Task: estimate the GGA-PBEsol result for a (001) slab of SnBi (approximately 10 Å thick, with Ga on the outermost Sn sites).
Answer: calculated bandgap energy 0.0 eV

Q: What does HSE06@PBE give for the (112̄0) face of ordered Mg₀.₅Zn₀.₅S (R3m) (film thickness 7.8 Å)?
A: The calculated minimum direct band gap is 3.993 eV.

Q: What does HSE06@PBE give for the (100) face of CdZn₂S₂Se (I4̄m2) (film thickness 4.0 Å)?
A: The valence band maximum below the vacuum level is 6.5 eV.

Task: estimate the PBE+D3(BJ) result for W₂MoS₆ (Cm).
Answer: cell length a 16.40 Å, lattice parameter b 3.156 Å, lattice parameter c 6.296 Å, calculated density 6.982 g/cc, ⟨d_NN⟩ 2.403 Å and β angle of the conventional unit cell 106.8 deg

Q: What does GGA-PBEsol give for I substituting for Se (8-fold site) in Cu3Se2 (Cmm2) (1 in 12)?
A: The substitution energy E_sub is 0.3 eV.

Task: estimate the LDA result for the (111) face of cubic silver(I) oxide (film thickness 8.2 Å).
Answer: valence band maximum below the vacuum level 5.5 eV

Q: What does r²SCAN give for a neutral zirconium monovacancy (V(Zr)) in cubic BZO (Pm3̄m) (40-site supercell)?
A: The average outward breathing displacement of the defect's nearest neighbours is 0.101 Å and the maximum host-atom displacement Δr_max is 0.112 Å.

Task: estimate the PBE+D3(BJ) result for a nanosheet of ZrAsBr (P3m1) (layer count 3).
Answer: energy of cleavage 0.5 J/m2

Task: estimate the AM05 result for the (100) face of La₂Bi (I4/mmm) (film thickness 4.6 Å).
Answer: E_surf 0.9 J/m2

Q: What does r²SCAN give for a neutral tin monovacancy (V(Sn)) in Zr₂CSn MAX phase (32-site supercell)?
A: The near-Fermi-level density of states (DOS, window half-width ≈ 0.4 eV) is 0.434 states/eV per atom.

Q: What does LDA give for the (100) surface of TiW3 (C2/m) (4.5 Å film) (remark: doubtful: it includes the strain energy of another functional's geometry)?
A: The E_surf is 3.5 J/m2.

Task: estimate the r²SCAN result for the (0001) face of Ag₃Cd (P6₃/mmc) (film thickness 7.2 Å).
Answer: electron work function 4.5 eV

Q: What does GGA-PBEsol give for a (110) slab of CoTi (slab thickness of about 8 Å)?
A: The cell length a is 2.931 Å, the lattice parameter b is 4.145 Å, the ⟨d_NN⟩ is 2.448 Å and the geometric thickness (center to center of the outermost atoms) is 6.352 Å.

Q: What does LDA give for a neutral selenium monovacancy (V(Se)) (site 1 of 4) in Nb₃MoS₄Se₄ (Pm) (24-site supercell) (remark: doubtful)?
A: The near-Fermi-level density of states (DOS, window half-width ≈ 0.4 eV) is 0.560 states/eV per atom.

Q: What does PBE0 give for BaSrZr2O6 (I-42m)?
A: The calculated bandgap energy is 5.9 eV.

Task: estimate the GGA-PBE result for beta-trilithium phosphate.
Answer: cell length a 6.148 Å, lattice parameter b 5.275 Å and lattice parameter c 4.898 Å
In experiments on Li3PO4 (Pmn21), a = 6.115, b = 5.239, c = 4.855 Å (diffraction, on the paper's own axes).